| crystal | space group | case | method | result | measured |
|---|---|---|---|---|---|
| AuCrS₂ | R3̄m, No. 166 | - | PBEsol+U | max. atomic spin moment ms 2.762 μB | - |
| Mn2OSe | P-4m2 | +2% biaxial strain in the (001) plane | rVV10+U | max. atomic spin moment ms 4.340 μB | - |
| AgCrP₂Se₆ | C2, No. 5 | - | LDA | max. atomic spin moment ms 2.806 μB | - |
| GeCr₂SiSe₆ | R3, No. 146 | - | r²SCAN+rVV10 | max. atomic spin moment ms 2.964 μB | - |
| RbInCu₂O₄ | Amm2, No. 38 | keeping the KInCu₂O₄ lattice | PBEsol | max. atomic spin moment ms 0.347 μB | - |
| Cr4OSe3Cl4 | Pmm2 | - | PBE | max. atomic spin moment ms 3.467 μB | - |
| FeBrCl | P4/nmm, No. 129 | - | WC | max. atomic spin moment ms 3.558 μB | - |
| ilmenite-type manganese metastannate | - | (0001) biaxial strain, ε = +1.5% | PBEsol | max. atomic spin moment ms 4.022 μB; elastic strain energy 4.910 meV atom⁻¹; mean biaxial stress (tension positive) 4.351 GPa | - |
| CaCoSi₂O₆ pyroxene | - | - | PBE+U | max. atomic spin moment ms 2.760 μB | ordered moment 3.3 μB (for Co, give or take 0.15, by neutron diffraction, on a powder) |
| LaFeO₃ (lanthanum ferrite) | P3m1, No. 156 | - | PBE | max. atomic spin moment ms 3.520 μB | LaFeO3 (Pnma): ordered moment 4.6 μB (for Fe) |
| Rb₂Sb₂Ni₂O₇ | P3̄m1, No. 164 | - | PBE+U | max. atomic spin moment ms 2.050 μB | - |
| VSe (vanadium monoselenide) | Cmcm, No. 63 | - | LDA | max. atomic spin moment ms 2.500 μB | - |